DFT-PBE run on Ge2Sn (space group P-3m1), neutral Ge vacancy (next to 4 Ge), 24-atom cell finished: mean outward shift of the defect site's first shell of neighbours = -0.373 Å, largest shift of a host atom = 0.644 Å
DFT-PBEsol run on SnSiO4 (space group P-42_1m), niobium-for-tin substitution (Nb_Sn), substituted fraction x = 1/4 finished: lattice constant a = 4.457 Å, lattice constant c = 5.959 Å, mean distance from the doped site to its 6 nearest neighbours = 2.028 Å, change in volume per atom = -0.417 %
DFT-PBE run on B2 PtAl, (110) face, 6.6-Å-thick slab finished: surface energy = 0.99 J/m2
DFT-HSE06 run on rocksalt CdS (space group Fm-3m), (001) face, 8.1-Å-thick slab finished: calculated smallest direct gap = 2.542 eV [expt.: bulk CdS (P63mc): band gap = 2.58 eV (at 1.3 K)]
DFT-r2SCAN run on Zn6MoWN8 (space group Pm) finished: hole mass (harmonic mean over directions) = 1.402 m_e, energy of mixing from Zn3MoN4 and Zn3WN4 in the Pmn21 structure = 0.114 meV/atom
DFT-PBE run on yttrium palladium germanide YPdGe (space group F-43m), (110) face, 9.1-Å-thick slab finished: mean distance to the nearest neighbour = 2.642 Å, distance between the film's outermost nuclei = 6.792 Å, shortest distance between two atoms = 2.565 Å
DFT-r2SCAN run on indium scandium aluminum nitride In4ScAlN6 (space group P3m1) finished: volume = 14.5 Å³/atom
PW91 run on TaNbC2 (space group P-6m2), (11-20) surface, 9.3 Å film finished: work function = 4.20 eV
WC run on galena (PbS) (space group Fm-3m), (001) face, 11.9-Å-thick slab finished: ionization potential = 4.49 eV [expt.: PbS (Fm-3m): ionisation energy = 5 eV (photoemission threshold)]
DFT-PBE run on TaSi4C5 (space group Cm) finished: volume = 11.3 Å³/atom
SevenNet-0 (machine-learned potential) run on Fe-Pt-Hg compound FePt2Hg (space group P4/mmm) finished: formation energy = 0.02 eV/atom
DFT-r2SCAN run on HfTa2Nb2C5 (space group Cm), neutral C vacancy (site 1 of 5), 30-atom cell, from the pure elements finished: formation energy = 0.78 eV
DFT-PBE run on Ag5PS4Cl2 (space group Amm2), bromine-for-sulfur substitution (Br_S) (4-fold site), substituted fraction x = 1/12 finished: largest spin moment on one atom = 0.291 μB
WC run on Zn2STe (space group R3m), (11-20) surface, 4.0 Å film finished: ionization potential = 5.72 eV
DFT-PBE run on Co-Pd compound Co6Pd (space group C2/m), (100) face, 4.2-Å-thick slab finished: surface energy = 2.13 J/m2
DFT-PBEsol run on Ni2GeSi (space group P2_1/m), neutral nickel-on-germanium antisite (Ni_Ge), 32-atom supercell, referenced to the pure elements (remark: doubtful: it includes the strain energy of another functional's geometry) finished: formation energy = 1.50 eV